DFT results

- CuPt-ordered In2AsSb, (11-20) surface, 8.9-Å-thick slab: DFT-r2SCAN calculated VBM–CBM gap 1.00 eV; vs lab value: InAs0.50Sb0.50 (alloy, zinc blende, F-43m): band gap 0.11 eV (film, 5 K, magneto-infrared transmission)
- Mo2S3Se in P-3m1, neutral molybdenum monovacancy (V_Mo) (next to 3 S and 3 Se), 36 atoms/cell: PBE+D3(BJ) (remark: doubtful) M_tot per cell 0.233 Bohr magnetons, highest spin magnetic moment among all atomic sites 0.076 Bohr magnetons
- zirconium titanium silicide (ZrTiSi4) in F222: LAK electronic density of states near the Fermi level (within about 0.4 eV) 0.318 states/eV per atom
- WSSe in Cm, two-dimensional (2D) nanosheet, 2L: LAK calculated VBM–CBM gap 1.26 eV; vs lab value: WSSe (P3m1): optical gap 1.84 eV (film, 1 layer, photoluminescence band centre)
- copper telluride (CuTe), selenium on the tellurium site (Se_Te) in a sheet, 1 of 16 replaced: DFT-r2SCAN (remark: doubtful) work function Φ 4.78 eV
- Pb6S5Se in P2/m, (110) surface, 3.7 Å film: DFT-PBE ⟨dNN⟩ 2.653 Å, height difference between the highest and lowest nuclei in the film 3.191 Å, minimum interatomic distance 2.544 Å
- SnSi4C3Ge2 in Cm, neutral carbon antisite on the germanium site (C_Ge) (3-fold site), 30 atoms/cell: GFN1-xTB (tight binding) electronic density of states near the Fermi level (within about 0.4 eV) 0.148 states/eV per atom
- LaYGeI2 in P2/m: PBE+D3(BJ) calculated VBM–CBM gap 0.15 eV
- HfSeTe in P3m1, two-dimensional (2D) nanosheet, 3L: PBE+D3(BJ) (remark: doubtful) work function Φ 4.84 eV
- Mg2SnSiN4 in I-4, (100) surface, 7.1 Å film: DFT-PBE ⟨dNN⟩ 1.864 Å, height difference between the highest and lowest nuclei in the film 6.433 Å, minimum interatomic distance 1.718 Å
- YMn2GeC in Cmcm: DFT-r2SCAN electronic density of states near the Fermi level (within about 0.2 eV) 0.413 states/eV per atom, spin polarization near the Fermi level -20.05 %, highest spin magnetic moment among all atomic sites 1.716 Bohr magnetons
- L21 MnCo2Ge: DFT-PBE (remark: doubtful: the average over energy may be far from the value at the Fermi level itself, and can even change the other way) spin polarization near the Fermi level 69.28 %
- TiNbCN in I-4m2: DFT-PBE (remark: doubtful: it includes the strain energy of another functional's geometry) mixing energy relative to TiNbN2 and TiNbC2 in the P4/mmm structure -34.44 meV/atom
- gallium aluminum nitride (Ga5AlN6) in P31m, (10-10) surface, 4.8-Å-thick slab: HSE06@PBE ionization energy 6.38 eV
- RuNbO4 in Cmmm, Cl substituting for O (next to 2 Nb and 1 Ru), 1 in 16: DFT-PBE (remark: doubtful: it includes the strain energy of another functional's geometry) substitution energy E_sub 2.31 eV
- cesium strontium bromide (CsSrBr3) in Pnma, (100) surface, 12.6-Å-thick slab: HSE06@PBE calculated minimum vertical band gap 5.307 eV
- rock-salt HfC in Fm-3m: DFT-PBE formation energy -0.99 eV/atom; vs lab value: formation enthalpy -218.8 kJ/mol, or -1.134 eV/atom
- SiO2 in I-4: HSE06@PBE calculated minimum vertical band gap 7.469 eV; vs lab value: SiO2 (P42/mnm): optical gap 8.75 eV (single crystal, 290 K, optical absorption threshold)
- hafnium zirconium titanium nitride (Hf3Zr2TiN6) in C2/m, (100) surface, 4.7-Å-thick slab: DFT-PBEsol work function Φ 3.40 eV
- Bi2Pd in I4/mmm, Sb substituting for Bi, under -1.2% of biaxial strain in the (001) plane, 1 in 18: rev-vdW-DF2 electronic density of states near the Fermi level (within about 0.4 eV) 0.391 states/eV per atom
- SnGe9 in R3m: DFT-PBEsol electronic density of states near the Fermi level (within about 0.4 eV) 0.073 states/eV per atom
- barium platinum silicide (BaPtSi3) in I4mm, strontium on the barium site (Sr_Ba), 1 of 5 replaced: PET-MAD-S 1.6 (machine-learned potential) substitution energy E_sub -0.15 eV
- face-centered cubic Ti: DFT-PBE electronic density of states near the Fermi level (within about 0.2 eV) 1.648 states/eV per atom, ⟨vF⟩ 3.549 10⁵ m/s
- RuMo intermetallic in R-3m, (11-20) surface, 6.9-Å-thick slab: DFT-PBE specific surface energy 2.53 J/m2
- cesium tin iodide (Cs2SnI6) in Fm-3m, neutral cesium monovacancy (V_Cs), relative to the pure elements, supercell of 36 atoms: DFT-PBE formation energy 4.10 eV
- lanthanum nickel phosphide (LaNi2P2) in I4/mmm: DFT (LDA) electronic density of states near the Fermi level (within about 0.2 eV) 0.351 states/eV per atom
- PdNiGeSi in Pmm2, copper on the nickel site (Cu_Ni), 25% Cu doping: DFT-PBEsol electronic density of states near the Fermi level (within about 0.4 eV) 0.352 states/eV per atom
- tungsten molybdenum selenide (WMoSe4) in P-3m1, bismuth on the selenium site (Bi_Se) (site 2 of 4), 12.5% Bi doping: PBE+D3(BJ) lattice parameter a 3.278 Å, lattice constant c 26.31 Å, ⟨d⟩ from the doped site to its 3 NNs 2.957 Å, change in average atomic volume 3.065 %
- Co3InN in Pm-3m: DFT-HSE06 highest spin magnetic moment among all atomic sites 1.066 Bohr magnetons
- AuSbS2 in P4mm: DFT (LDA) calculated VBM–CBM gap 0.00 eV
- Pt2Al3 intermetallic in P-3m1, neutral platinum monovacancy (V_Pt), supercell size: 45 atoms, chemical potential limit: Al-rich: vdW-DF-cx (remark: doubtful: it includes the strain energy of another functional's geometry) formation energy 0.65 eV
- delafossite AgInO2, neutral interstitial fluorine (F_i), relative to the pure elements, supercell of 28 atoms: r2SCAN+D3(BJ) (remark: doubtful: it includes the strain energy of another functional's geometry) formation energy -1.44 eV